CsKPdGe2 [P-6m2] / DFT-PBEsol / formation energy 0.0 eV per atom
Zn4S2SeTe [#160] / Stillinger-Weber (force field) / elastic constant C44 28.62 GPa / Poisson's ratio (Hill average) 0.336 / longitudinal speed of sound in a polycrystal 5.509 km/s / transverse speed of sound in a polycrystal 2.736 km/s / elastic Debye temperature 321.9 K
Na2InSbI3Br3 [P1] / DFT-HSE06 (remark: doubtful: it includes the strain energy of another functional's geometry) / energy of mixing from Na2InSbI6 and Na2InSbBr6 in the R3 structure 9.737 meV/atom
ZrGeTe [#129] / PET-OMAD-S (machine-learned potential) / bulk modulus 94 GPa
chalcopyrite BeSiAs2 [I-42d] / PET-OMAD-S (machine-learned potential) / bulk modulus 76 GPa
Rb2TlInO4 [#10], +1% biaxial strain in the (010) plane / DFT-r2SCAN / volume 16 Å³ per atom
Ti5Ru3 [P4/mmm] / MACE-MPA-0 (machine-learned potential) / bulk modulus 189 GPa
Ba3In2O6 [#139], +1% uniaxial strain along [110] / r2SCAN50 / calculated band gap 5.1 eV; vs experimental value: unstrained Ba3In2O6 (tetragonal, I4/mmm): band gap 2.8 eV (powder)
Ga3AlPBi2As [#25] / HSEsol+SOC (remark: doubtful: it includes the strain energy of another functional's geometry) / energy of mixing from Ga3AlPAs3 and Ga3AlPBi3 in the Pmm2 structure 56.18 meV/atom
Ba2PSbO6 [#225] / GAM / formation energy -1.8 eV per atom
Mg3ZnCd [#44], at 1 GPa / DFT-PBEsol (remark: without LO-TO splitting) / highest zone-center phonon 286 cm⁻¹
Hf2TiSe4S2 [P-1] / HSE06+D3(BJ) / formation energy -1.5 eV per atom
Cs2Al2SeS3 [Pm] / DFT-r2SCAN (remark: doubtful) / hole mass (harmonic mean over directions) 3.168 m_e
Rb4RhO4 [C2/m] / r2SCAN+rVV10 / largest spin moment on one atom 1.463 μB
BaAsO3 [#225] / DFT-PBEsol / hole mass (harmonic mean over directions) 0.626 m_e / shear modulus (Hill average) 81.09 GPa / Young's modulus (Hill average) 205.9 GPa / Poisson's ratio (Hill average) 0.270 / longitudinal speed of sound in a polycrystal 6.197 km/s
KNaNb2O6 [#6], -2.25% biaxial strain in the (001) plane / DFT-r2SCAN (remark: doubtful: two programs disagree under PBEsol) / shortest distance from Na to its first shell of neighbours 2.472 Å / longest distance from Na to its first shell of neighbours 3.230 Å
ZnO [F-43m] / DFT-r2SCAN / lattice constant a 4.553 Å / density 5.728 g/cm³ / mean distance to the nearest neighbour 1.971 Å / mean distance from O to its 4 nearest neighbours 1.971 Å; vs experimental value: a = 4.47 Å (zinc-blende); ZnO (hexagonal, P63mc): density 5.606 g/cm³ (293 K)
PtPdTe4 [#164] / DFT-PBEsol / bulk modulus 66 GPa
BaIn2TeSe3 [#5], -2% biaxial strain in the (100) plane / DFT-PBEsol / calculated smallest direct gap 1.580 eV
TaRuIrAl [#47] / DFT-r2SCAN (remark: without LO-TO splitting) / highest zone-center phonon 316 cm⁻¹
NaAlH4 [Cmcm] / DFT-PBEsol / highest zone-centre vibration of the computed cell 1804 cm⁻¹
Zr2PtS3Se3 [#156] / DFT-PBEsol / calculated band gap 0.2 eV
SrSnP2O8 [#12] / mBEEF (remark: doubtful) / hole mass (harmonic mean over directions) 2.097 m_e
RbKTl2Cl4 [#10] / r2SCAN+SOC / electron effective mass 0.56 electron masses